Computed values

Compound, Space group, System, Theory, Remark, Result, lab value
skutterudite LaOs4Sb12, -, -, PET-MAD-S 1.6 (machine-learned potential), -, volume per atom 24.1 Å³/atom, -
Sr2GaNbO6, #225, -, rSCAN, doubtful, electron band mass 1.27 mₑ, -
Au3Ag4In5, #8, -0.75% biaxial strain in the (010) plane, r²SCAN, -, volume per atom 20.2 Å³/atom, -
HfZr2NbN4, #65, +2.25% biaxial strain in the (001) plane, PET-OMAD-S (machine-learned potential), -, volume per atom 11.7 Å³/atom, -
ordered LiNb0.5Ta0.5O3, #148, R-3 order with 100% unlike pairs, PBEsol, doubtful: it includes the strain energy of another functional's geometry, energy relative to the R3 ordering 0.369 meV/atom, -
2H-GaAs, -, +1.5% biaxial strain in the (0001) plane, Tersoff (force field), -, volume per atom 23.0 Å³/atom, unstrained GaAs (F-43m): volume = 22.59 Å³/atom (diffraction)
In2Ga6Te3Se5, P3m1, +3.6% shear strain between [1-100] and [0001], PBE+D3(BJ), -, E(ε) − E(0) 1.038 meV/atom; shearing stress (τ) 0.308 GPa, -
ordered AlP0.5As0.25Sb0.25, #6, -, PBE, -, density 3.216 g/cm3; average nearest-neighbour interatomic distance 2.437 Å; cell parameter a 7.020 Å; lattice parameter b 4.062 Å; cell parameter along the c axis 7.032 Å; β (conventional cell) 109.3 °, -
AlSc3O6, #146, -1.5% uniaxial strain along [0001], PBE, -, calculated bandgap energy 4.31 eV, -
rutile TiO2, P42/mnm, -1% biaxial strain in the (001) plane, GW (G₀W₀@PBEsol), -, calculated lowest direct bandgap 3.272 eV, "unstrained TiO2 (rutile, P42/mnm): smallest direct gap = 3.2 eV"
Na2CuP, #63, +2.4% uniaxial strain along [100], PBEsol, -, electron band mass 0.24 mₑ, -
HgCuAs, #129, at 1.5 GPa, PBEsol, -, volume per atom 17.3 Å³/atom, -